Task: estimate the HSE06 result for the Ta_W defect in CuWO4 (space group #14) (sublattice concentration 1/4) (remark: not the ground state).
Answer: calculated max. energy gap near E_F 0.842 eV, calculated occupied-unoccupied gap 0.842 eV, net μ_spin per cell 5 Bohr magnetons and largest atomic spin magnetic moment 1.084 Bohr magnetons
Experiment gives undoped CuWO4 (P-1) a band gap of 2.3 eV.

Q: What does AM05 give for the Br_O defect in Ge2N2O (space group #36) (x_Br = 12.5%)?
A: The calculated max. energy gap near E_F is 2.598 eV and the calculated occupied-unoccupied gap is 0.000 eV.

Task: estimate the HSE06 result for ordered Cd0.25Zn0.75S0.5Te0.5 (space group #160).
Answer: calculated max. energy gap near E_F 0.699 eV and calculated occupied-unoccupied gap 0.699 eV

Q: What does HSE06 give for the Si_Ga defect (site 2 of 3) in ordered Ga0.625Al0.375Sb (space group #8) (x_Si = 10%)?
A: The calculated max. energy gap near E_F is 0.666 eV and the calculated occupied-unoccupied gap is 0.000 eV.

Task: estimate the HSE06 result for the Sb_Ag (q = 0) defect in ordered Rb0.5K1.5AgSb (space group #6) (supercell size: 32 atoms) (remark: doubtful).
Answer: calculated max. energy gap near E_F 0.381 eV

Task: estimate the LAK result for the v_O (q = 0) defect (site 2 of 3) in Mn4SnO8 (space group #12) (supercell size: 26 atoms) (remark: not the ground state; doubtful: the cell, or its vacuum, may be too small for this result).
Answer: calculated max. energy gap near E_F 0.823 eV and calculated occupied-unoccupied gap 0.823 eV

Q: What does HSE06 give for orthorhombic MgGeN2?
A: The calculated max. energy gap near E_F is 4.176 eV and the calculated occupied-unoccupied gap is 4.176 eV.
Experimentally, MgGeN2 (Pna21) has a band gap of 4.28 eV (film, optical transmittance).

Q: What does r²SCAN give for Se substituting for P in a sheet of GeP (1 in 24)?
A: The calculated max. energy gap near E_F is 1.459 eV and the calculated occupied-unoccupied gap is 0.000 eV.

Q: What does HSE06+D3 give for AlSCl (space group #11)?
A: The calculated max. energy gap near E_F is 5.170 eV and the calculated occupied-unoccupied gap is 5.170 eV.

Task: estimate the BEEF-vdW result for SnGe3S2Se2 (space group R3m).
Answer: calculated max. energy gap near E_F 0.244 eV and calculated occupied-unoccupied gap 0.244 eV

Task: estimate the r²SCAN result for a neutral Zr vacancy in SrBi2ZrO6 (space group R3) (40-atom cell) (remark: doubtful).
Answer: calculated max. energy gap near E_F 1.478 eV

Q: What does GW (G0W0@r2SCAN) give for BiSF (space group #62)?
A: The calculated max. energy gap near E_F is 2.770 eV and the calculated occupied-unoccupied gap is 2.770 eV.

Q: What does HSE06 give for a neutral Sc interstitial in YScO3 (space group R-3) (40-atom cell)?
A: The calculated max. energy gap near E_F is 4.872 eV and the calculated occupied-unoccupied gap is 0.000 eV.
Experiment gives YScO3 (amorphous) a band gap of 6.0 eV (film).

Task: estimate the evGW0@r2SCAN result for the In_Sr defect in Sr2CrTaO6 (space group #87) (sublattice concentration 1/8) (remark: not the ground state).
Answer: calculated max. energy gap near E_F 1.730 eV and calculated occupied-unoccupied gap 1.463 eV

Task: estimate the B1WC result for the Mg_Si (q = 0) defect (site 2 of 3) in Mg3GeSi4N8 (space group #5) (supercell size: 32 atoms).
Answer: calculated max. energy gap near E_F 1.747 eV and calculated occupied-unoccupied gap 1.747 eV

Q: What does r²SCAN give for Ni substituting for W in tetragonal WO3 (space group P4/ncc) (12.5% Ni) (remark: doubtful: the cells may differ in a second way, such as a distortion that only some of them made, so their differences needn't come from the stated change)?
A: The calculated max. energy gap near E_F is 0.463 eV and the calculated occupied-unoccupied gap is 0.301 eV.
In the lab, WO3 (P21/c) shows a band gap of 2.8 eV (n-type).

Task: estimate the DD-RSH-CAM result for CaAg2O4 (space group #88).
Answer: calculated max. energy gap near E_F 3.180 eV and calculated occupied-unoccupied gap 3.180 eV

Task: estimate the r2SCANh result for the Au_Sn defect in RbSn2Cl5 (space group #69) (sublattice concentration 1/8).
Answer: calculated max. energy gap near E_F 2.720 eV, net μ_spin per cell 1 Bohr magnetons and largest atomic spin magnetic moment 0.234 Bohr magnetons

Q: What does LDA give for MgCdTe2 (space group Pmm2)?
A: The calculated max. energy gap near E_F is 1.185 eV and the calculated occupied-unoccupied gap is 1.185 eV.

Task: estimate the HISS result for the v_In (q = 0) defect (site 2 of 7) in ordered In0.875Ga0.125Te0.25Se0.75 (space group #6) (supercell size: 32 atoms).
Answer: calculated max. energy gap near E_F 1.155 eV and calculated occupied-unoccupied gap 0.000 eV

Q: What does r2SCAN+rVV10 give for the W_Sn defect (site 1 of 2) in SnS2 (space group #166) (sublattice concentration 1/12)?
A: The calculated max. energy gap near E_F is 0.544 eV and the calculated occupied-unoccupied gap is 0.000 eV.
Experiment gives undoped SnS2 (P-3m1) a band gap of 2.17 eV.

Task: estimate the PBEsol+D3 result for the v_Se (q = 0) defect (next to 2 Al and 1 P) in AlPSe3 (space group #12) (supercell size: 30 atoms) (remark: doubtful: the moment doesn't fit the electron count, so bands are partly filled on this k-mesh).
Answer: calculated max. energy gap near E_F 0.549 eV and calculated occupied-unoccupied gap 0.000 eV

Task: estimate the HSE06 result for a vanadium-for-tin substitution in orthorhombic CdSnO3 (sublattice concentration 1/8) (remark: doubtful).
Answer: calculated max. energy gap near E_F 2.158 eV
Experimentally, undoped CdSnO3 (Pnma) has a band gap of 3.0 eV (powder).

Q: What does HSE06 give for the Ge_Ga defect (site 1 of 6) in InGa6P3As4 (space group #160) (sublattice concentration 1/18) (remark: doubtful)?
A: The calculated max. energy gap near E_F is 0.613 eV, the net μ_spin per cell is 0.500 Bohr magnetons and the largest atomic spin magnetic moment is 0.057 Bohr magnetons.